Computed values

Calculations on the (105) surface of CaRh2P2 in I4/mmm with r2SCAN meta-GGA yield a WF of 3.54 eV.

With the study of adsorption in HSE06 (starting from r2SCAN's structures), we obtain for a rock salt HfN(100) slab in Fm-3m, no. 225 a HSE06 ΔE<sub>ads</sub>(H) of -0.66 eV, a HSE06 ΔE<sub>ads</sub>(Cl) of -2.65 eV and an E<sub>ads</sub>(H) − E<sub>ads</sub>(Cl) (HSE06) of 1.99 eV.

Calculations on Sr2CuTeO6 in I4/m with r2SCAN meta-GGA yield a compression modulus of 133 GPa.

With HSE06+D3, we obtain for rhombohedral CdAlAsSe in R3m, no. 160 a theoretical minimum direct band gap of 2.16 eV, a theoretical electronic band gap E<sub>g</sub> with SOC included of 2.04 eV, a crystal density of 4.98 g/cm3 and an E<sub>hull</sub> (compound itself excluded from the hull) of 13 meV per atom.

In experiments on AlB2 (P6/mmm), the bulk modulus is 170 GPa. With r2SCAN meta-GGA, we obtain for hexagonal AlB<sub>2</sub> in P6/mmm, no. 191 a compression modulus of 194 GPa.

In experiments on Y2C (R-3m), the volume is 22.71 Å³/atom (diffraction). Calculations on Y2C electride in R-3m (compare: elements) with DFT (PBEsol) yield a GGA-PBEsol atomic volume of 22.30 Å3/atom, an E<sub>f</sub> (PBEsol) of -0.331 eV/atom and a largest magnetic moment on any atom in GGA-PBEsol of 0.04 μ_B.

Calculations on orthorhombic Y<sub>2</sub>Ti<sub>3</sub>O<sub>9</sub> in Pnma, no. 62 with DD-r2SCANH with spin-orbit coupling yield a minimum direct energy gap less the fundamental gap with the dielectric-dependent hybrid DD-r²SCANH of 0.03 eV.

With r2SCANh, we obtain for monoclinic Ca<sub>23</sub>CrSn<sub>4</sub>O<sub>32</sub> in P2/m, no. 10 (remark: the magnetic order is undecided) a magnetization M of 0.07 μ_B/atom.

Calculations on a neutral O vacancy in Ca2PtRhO6 in C2/m (O-rich) with r2SCAN meta-GGA yield an energy of formation of 2.71 eV.

In experiments on Hg0.2Cd0.8Te (alloy, F-43m), the band gap is 1.05 eV (300 K, optical transmission). With r2SCAN+rVV10, we obtain for tetragonal ordered Hg<sub>0.2</sub>Cd<sub>0.8</sub>Te in I-4, no. 82 a theoretical bandgap energy of 0.82 eV.

With r2SCAN meta-GGA, we obtain for monoclinic Fe<sub>5</sub>Ge in C2/m, no. 12 a compression modulus of 171 GPa.

Calculations on monoclinic Na<sub>5</sub>P<sub>3</sub>O<sub>10</sub> in C2/c, no. 15 with DD-r2SCANH yield a theoretical bandgap energy of 9.60 eV.

With HSE06 hybrid DFT, we obtain for mullite-type Bi<sub>2</sub>Al<sub>4</sub>O<sub>9</sub> a smallest vertical energy difference, up to 5 eV, between the electron band and the next band near the conduction band edge in HSE06 of 0.56 eV.

With DFT (PBEsol), we obtain for Zr7Pd16Ga8Po in Fm-3m a magnetization M of 0.00 μ_B/atom.

With r2SCAN meta-GGA, we obtain for orthorhombic Bi<sub>7</sub>O<sub>6</sub>F<sub>9</sub> in Aem2, no. 39 a magnetization M of 0.00 μ_B/atom.

Calculations on a rhombohedral CsNdTe<sub>2</sub>(10-14) slab in R-3m, no. 166 with the study of adsorption in HSE06 (starting from r2SCAN+rVV10's structures) yield a HSE06 adsorption energy of CO of -0.39 eV.

Calculations on a monoclinic Zr<sub>5</sub>N<sub>2</sub>(201) slab in C2/c, no. 15 with r2SCAN+rVV10 yield a WF of 3.03 eV.

Calculations on a tetragonal Nb<sub>4</sub>ZnSi(211) slab in P4/mcc, no. 124 with r2SCAN meta-GGA yield a γ<sub>surf</sub> of 2.41 J m⁻².

With r2SCAN meta-GGA, we obtain for TbRe2SiC in Cmcm (remark: 4f levels left out) a theoretical bandgap energy of 0.00 eV.

Experimentally, Pd (Fm-3m) has a work function of 5.2 eV (single crystal, (110) face, photoemission). Calculations on a cubic Pd(110) slab in Im-3m, no. 229 with r2SCAN+rVV10 yield a WF of 5.22 eV.

With r2SCAN meta-GGA, we obtain for a neutral N-site vacancy in hexagonal Al<sub>5</sub>C<sub>3</sub>N in P6<sub>3</sub>/mmc, no. 194 a total magnetic moment difference (cell with one vacancy minus perfect cell) of 0.00 μ_B.

With r2SCAN meta-GGA, we obtain for Th2Co17 in R-3m a theoretical bandgap energy of 0.00 eV.

Calculations on trigonal Sr<sub>3</sub>MnTi<sub>2</sub>O<sub>9</sub> in P-3m1, no. 164 with r2SCAN+U yield an E<sub>f</sub> of -3.16 eV/atom.

With HSE06, as a correction to r2SCAN+rVV10, we obtain for the (010) facet of LiAlSe2 (lithium aluminum diselenide) in Pna2_1 an IP (HSE06) of 6.89 eV and an EA (HSE06, most stable surface) of 2.67 eV.